DFT results

* HgAgS (Cmcm, No. 63): PBE (remark: doubtful) N(E) within ~0.4 eV of E_F 0.151 states/eV per atom
* TiGeSi (F222), +3% uniaxial strain along [100], other dimensions held: CHGNet 0.3.0 (machine-learned potential) E(ε) − E(0) 7.530 meV per atom, σ (uniaxial, tension positive) 5.722 GPa
* MoPt2-type Pt2V: PBEsol lowest zone-center optical phonon frequency (negative if imaginary) 110.0 cm⁻¹
* rhombohedral MoS2, external pressure of 6 GPa: PET-MAD-S 1.6+D3(BJ) (machine-learned potential) V/N 16.2 Å³/atom; vs measured: MoS2 (R3m) at ambient pressure: volume 17.68 Å³/atom (diffraction)
* CuCo3 (R-3m): SevenNet-0 (machine-learned potential) V/N 11.1 Å³/atom
* zinc-blende GaP (F-43m), +3% shear strain between [110] and [001]: GW (G0W0 from PBE) calculated band gap 1.99 eV; vs measured: unstrained GaP (zincblende, F-43m): band gap 2.27 eV (300 K)
* CrMoW3N5 (P3m1, No. 156), uniaxial strain ∥ [0001]: +1%: PBEsol average strain perpendicular to the loading direction -0.258 %
* CaPd2Ge2 (I4/mmm): LDA V/N 18.0 Å³/atom
* Zn2Au (Fm-3m, No. 225): PET-MAD-S 1.6 (machine-learned potential) elastic modulus C11 82.56 GPa, elastic modulus C12 81.75 GPa, elastic modulus C44 -6.33 GPa
* TeSe5 (C2), +1.2% biaxial strain in the (001) plane: PBEsol+D3 calculated E_g (direct) 0.253 eV
* LiBiBr4 (C2/m): MACE-MPA-0+D3(BJ) (machine-learned potential) formation energy per atom -1.29 eV per atom
* InSc2YN4 (I-4m2, No. 119), uniaxial strain ∥ [110]: -1%: PBEsol (remark: doubtful) static dielectric constant ε_0 67.3
* cubic spinel In2CdO4, (001) plane strained biaxially by +1.5%: PET-MAD-S 1.6 (machine-learned potential) E(ε) − E(0) 2.324 meV per atom, average in-plane stress (tensile positive) 1.802 GPa
* CoPd (Pm-3m): PBE N(E) within ~0.2 eV of E_F 1.611 states/eV per atom, ⟨v_F⟩ 2.432 10⁵ m/s, degree of spin polarisation around E_F -87.95 %, largest local magnetic moment (spin contribution) 2.027 μB, energy difference ΔE with respect to the P3m1 phase 121.7 meV per atom; vs measured: CoPd (phase not stated): ordered moment 2 μB (for Co, neutron diffraction)
* Ga2InP3 (Imm2, No. 44), (001) plane strained biaxially by -2%: MS2 calculated band gap 1.60 eV
* Ni2AuSn (P4/mmm), +2.4% biaxial strain in the (001) plane: r2SCAN N(E) within ~0.2 eV of E_F 0.480 states/eV per atom, ⟨v_F⟩ 4.447 10⁵ m/s, E(ε) − E(0) 4.760 meV per atom, average in-plane stress (tensile positive) 1.950 GPa
* ordered CuIn0.75Al0.25O2 (P2/m, No. 10): PBEsol electron effective mass 0.50 m0
* LiAg2Cd (Fm-3m): MACE-MPA-0 (machine-learned potential) V/N 18.2 Å³/atom
* GaAlAsSb (R3m), +2% biaxial strain in the (0001) plane: r2SCAN calculated E_g (direct) 0.615 eV
* In2AgAu2 (P3m1, No. 156), external pressure of 4 GPa: LDA (remark: doubtful) N(E) within ~0.2 eV of E_F 0.331 states/eV per atom
* NiCoRuSi6 (I4mm, No. 107), external pressure of 6 GPa: TPSS N(E) within ~0.2 eV of E_F 0.336 states/eV per atom
* WMoS2Se2 (Pm), +1.5% biaxial strain in the (001) plane: GFN1-xTB (tight binding) electron effective mass 0.97 m0
* ordered Ga0.75Al0.25N (P3m1, No. 156), external pressure of 20 GPa: GFN1-xTB (tight binding) V/N 11.1 Å³/atom
* Ti2SiN (R-3m, No. 166): PET-OMat-S (machine-learned potential) (remark: without LO-TO splitting) top zone-centre optical mode 587 cm⁻¹
* Sn2VMoS8 (C2/m, No. 12): MACE-MPA-0 (machine-learned potential) lowest zone-center optical phonon frequency (negative if imaginary) -118.4 cm⁻¹
* cubic TiSrO3 (Pm-3m, No. 221), (110) plane strained biaxially by +0.8%: PBE0 calculated E_g (direct) 4.365 eV; vs measured: unstrained TiSrO3 (cubic perovskite, Pm-3m): smallest direct gap 3.75 eV (Γ-Γ)
* Sn2BiLiO6 (P4/mmm, No. 123): MACE-MPA-0 (machine-learned potential) Hill shear modulus 67.12 GPa, isotropic Young's modulus in the Voigt–Reuss–Hill (VRH) scheme 175.2 GPa, elastic modulus C11 274.1 GPa, elastic modulus C12 76.48 GPa, elastic modulus C13 94.14 GPa, elastic modulus C33 271.6 GPa
* ordered Ge0.625Si0.375 (P3m1, No. 156), +3% equibiaxial strain in (0001), other strain components zero: PBE average nearest-neighbor distance 2.473 Å, shortest bond length from Ge to its first coordination sphere 2.447 Å, first-shell Ge bond distance (max.) 2.514 Å
* AsSb3Se3Te3 (Cm, No. 8): PET-OMAD-S (machine-learned potential) (remark: doubtful: it includes the strain energy of another functional's geometry) formation energy per atom -0.08 eV per atom
* Sr (Im-3m): PBEsol ρ_calc 2.848 g/cm3, average nearest-neighbor distance 4.049 Å, lattice parameter a 4.675 Å, minimum distance from Sr to any other atom 4.049 Å; vs measured: density 2.52 g/cm³ (γ, bcc, high-temperature phase, actual measurement temperature unclear), a = 4.87 Å (γ, cI2, above 605 °C)
* SnS2 (Fd-3m, No. 227): HSEsol calculated band gap 1.83 eV; vs measured: SnS2 (CdI2 type, P-3m1): band gap 2.21 eV (indirect, optical absorption)
* In3P2As (P3m1), -1% biaxial strain in the (0001) plane: LDA V/N 25.2 Å³/atom